Calculated properties

With r2SCAN+rVV10, we obtain for Hf3ZnO (space group Cmcm) a volume of 16.0 Å³/atom.

With r²SCAN, we obtain for PtTe5 (space group P2_1/m) a volume of 30.5 Å³/atom.

Calculations on Li2BaSnTe4 (space group I-42m) with HSE yield a volume of 33.7 Å³/atom.

Calculations on Zr3Mn4Ge4 (space group Immm) with r²SCAN yield a volume of 16.7 Å³/atom.

In experiments on Cs2AgZn(SCN)5 (Pmn21), the volume is 22.55 Å³/atom (293 K, diffraction). Calculations on Cs2AgZn(SCN)5 (space group Pmn21) with r2SCAN+rVV10 yield a volume of 21.5 Å³/atom.

When HoCoO3 (Pnma) is measured, the volume is 10.27 Å³/atom (diffraction). Calculations on perovskite HoCoO3 with r²SCAN yield a volume of 10.1 Å³/atom.

Calculations on CaSmMgNbO6 (space group Pc) with r²SCAN yield a volume of 12.0 Å³/atom.

With r2SCAN+rVV10, we obtain for CdAlSbS (space group Pmn2_1) a volume of 26.8 Å³/atom.

With r²SCAN, we obtain for Bi2MgTe4 (space group R-3m) a volume of 33.8 Å³/atom.

Calculations on Y2FeGaO6 (space group P21/c) with r2SCAN+U yield a volume of 11.2 Å³/atom.

With HSE06+D3, we obtain for SbAsSe3 (space group Pnma) a volume of 24.7 Å³/atom.

With r²SCAN, we obtain for MnCo5Ga2 (space group I4/mmm) a volume of 11.6 Å³/atom.

With r2SCAN+rVV10, we obtain for NaBiS2 (space group R-3m) a volume of 23.4 Å³/atom.

As measured, Y2Ti2O7 (Fd-3m) has a volume of 11.70 Å³/atom (293 K, diffraction). With PBE0, we obtain for pyrochlore Y2Ti2O7 (space group Fd-3m) a volume of 11.6 Å³/atom.

As measured, GaSe (P63/mmc) has a volume of 24.24 Å³/atom (diffraction). Calculations on beta-GaSe (space group P63/mmc) with r2SCAN+rVV10 yield a volume of 24.6 Å³/atom.

Calculations on ordered Hg0.2Cd0.8Te (space group I-4) with r2SCAN+rVV10 yield a volume of 34.6 Å³/atom.

With r2SCAN+rVV10, we obtain for NiAs-type BeTe (space group P63/mmc) a volume of 19.2 Å³/atom.

Calculations on Li3Ni5O10 (space group P-1) with r2SCAN+U yield a volume of 9.2 Å³/atom.

With r²SCAN, we obtain for Mn5CrO8 (space group C2/m) a volume of 10.9 Å³/atom.

With r²SCAN, we obtain for MgIrSb (space group F-43m) a volume of 20.0 Å³/atom.

Calculations on Mg3Ga2Se6 (space group C2) with HSE yield a volume of 26.1 Å³/atom.

With r²SCAN, we obtain for Mg3Ga2Si2 (space group Immm) a volume of 19.3 Å³/atom.

With r2SCAN+rVV10, we obtain for Ca10AlTi8NbSi10O50 (space group P-1) a volume of 11.4 Å³/atom.

With r²SCAN, we obtain for TlBrF (space group Pm) a volume of 25.7 Å³/atom.

Calculations on Ga2Te5 (space group I4/m) with HSEsol yield a volume of 30.7 Å³/atom.

In the lab, Ca3SbN (Pm-3m) shows a volume of 22.87 Å³/atom (diffraction). Calculations on Ca3SbN (space group P63/mmc) with r2SCAN+rVV10 yield a volume of 23.1 Å³/atom.

With r2SCAN+rVV10, we obtain for HgBeS2 (space group I-42d) a volume of 19.0 Å³/atom.

With HSE, we obtain for Na2Mo2O7 (space group Cmce) a volume of 14.5 Å³/atom.

Calculations on VMo2Re (space group Immm) with r²SCAN yield a volume of 14.7 Å³/atom.

Calculations on SrZnSn (space group P6_3/mmc) with r²SCAN yield a volume of 28.2 Å³/atom.

Calculations on Nd2CdO2Se2 (space group P4_2/nmc) with r2SCAN+rVV10 yield a volume of 21.2 Å³/atom.

With r2SCAN+rVV10, we obtain for YTe2 (space group P4/nmm) a volume of 29.0 Å³/atom.